Compound & Space group & Case & Theory & Remark & Result & expt. \\
\hline
Ag$_2$CdGeSeTe$_3$ & Cm, No. 8 & Cm atomic arrangement with 50% mixed pairs & DFT (r2SCAN) & - & lattice constant a 8.786 Å; lattice constant b 8.898 Å; lattice constant c 7.621 Å; density 5.838 g/cm³; mean distance to the nearest neighbour 2.586 Å & - \\
CaPt2GaPb & P4/nmm & -2.4% biaxial strain in the (001) plane & DFT (r2SCAN) & - & lattice constant a 4.117 Å; lattice constant c 12.25 Å; density 11.31 g/cm³; mean distance to the nearest neighbour 2.744 Å; shortest distance from Ga to its first shell of neighbours 2.546 Å; longest distance from Ga to its first shell of neighbours 2.546 Å & - \\
Cu$_3$Fe$_2$Co & Pm, No. 6 & at a pressure of 4 GPa & DFT (PBEsol) & - & lattice constant a 2.433 Å; lattice constant b 4.095 Å; lattice constant c 6.690 Å; density 9.089 g/cm³; mean distance to the nearest neighbour 2.431 Å; shortest distance from Fe to its first shell of neighbours 2.426 Å & - \\
ScPtNiGa & P6$_3$mc, No. 186 & - & DFT (r2SCAN) & - & lattice constant a 4.178 Å; lattice constant c 8.330 Å; density 9.720 g/cm³; mean distance to the nearest neighbour 2.571 Å & - \\
Mg$_2$AsN$_3$ & Cmc2$_1$, No. 36 & - & hybrid DFT (HSE06) & - & lattice constant a 9.924 Å; lattice constant b 5.738 Å; lattice constant c 5.027 Å; density 3.841 g/cm³; mean distance to the nearest neighbour 1.872 Å & - \\
Li$_3$N & P6/mmm, No. 191 & +2% isotropic strain within the (0001) plane & DFT (r2SCAN) & - & lattice constant a 3.681 Å; lattice constant c 3.849 Å; density 1.280 g/cm³; mean distance to the nearest neighbour 2.025 Å; shortest distance from Li to its first shell of neighbours 1.925 Å; longest distance from Li to its first shell of neighbours 2.126 Å & unstrained Li3N (alpha, hexagonal, P6/mmm): a = 3.651, c = 3.872 Å (300 K, powder XRD); unstrained Li3N (hexagonal, P6/mmm): density = 1.27 g/cm³ (298 K) \\
C10F8 & P21/c & - & r²SCAN+D3(BJ) & doubtful: two programs disagree under rVV10 & lattice constant a 9.121 Å; lattice constant c 8.733 Å & - \\
In5P2As2Sb & C2 & - & DFT (r2SCAN) & - & lattice constant a 13.64 Å; lattice constant b 6.115 Å; lattice constant c 9.649 Å; density 5.285 g/cm³; mean distance to the nearest neighbour 2.606 Å; β of the conventional cell 134.9 ° & - \\
CrB$_2$ & R$\bar{3}$m, No. 166 & - & DFT (r2SCAN) & - & lattice constant a 2.907 Å; lattice constant c 19.11 Å; density 5.245 g/cm³; mean distance to the nearest neighbour 1.853 Å & CrB2 (P6/mmm): density = 5.1 g/cm³ \\
TaPtSe4 & P-3m1 & - & r²SCAN+D3(BJ) & - & lattice constant a 3.605 Å; lattice constant c 11.86 Å; density 8.607 g/cm³; mean distance to the nearest neighbour 2.552 Å & - \\
Nb$_4$Al & Fmmm, No. 69 & uniaxially strained by +1.5% along [001] & DFT (r2SCAN) & - & lattice constant a 3.386 Å; lattice constant b 4.427 Å; lattice constant c 23.54 Å; density 7.505 g/cm³; mean distance to the nearest neighbour 2.787 Å; shortest distance from Nb to its first shell of neighbours 2.787 Å & - \\
Rb$_2$AgAuH$_6$ & I4/mmm, No. 139 & - & DFT (PBEsol) & - & lattice constant a 5.813 Å; lattice constant c 8.934 Å; density 5.301 g/cm³; mean distance to the nearest neighbour 1.935 Å & - \\
HfTiMoPd & P4mm, No. 99 & +2.4% isotropic strain within the (001) plane & DFT (r2SCAN) & - & lattice constant a 3.327 Å; lattice constant c 6.274 Å; density 10.25 g/cm³; mean distance to the nearest neighbour 2.794 Å; shortest distance from Hf to its first shell of neighbours 2.854 Å; longest distance from Hf to its first shell of neighbours 3.327 Å & - \\
Ni3Au3Sn2 & Pm & -0.8% biaxial strain in the (001) plane & DFT (r2SCAN) & - & lattice constant a 5.483 Å; lattice constant b 4.184 Å; lattice constant c 5.629 Å; density 13.28 g/cm³; mean distance to the nearest neighbour 2.613 Å; shortest distance from Sn to its first shell of neighbours 2.554 Å & - \\
K$_2$HfPoO$_6$ & Fm$\bar{3}$m, No. 225 & - & DFT (r2SCAN) & - & lattice constant a 8.194 Å; density 6.782 g/cm³; mean distance to the nearest neighbour 2.210 Å & - \\
WMo$_2$S$_4$Se$_2$ & P$\bar{6}$m2, No. 187 & - & r²SCAN+D3(BJ) & - & lattice constant a 3.212 Å; lattice constant c 19.42 Å; density 6.335 g/cm³; mean distance to the nearest neighbour 2.445 Å & - \\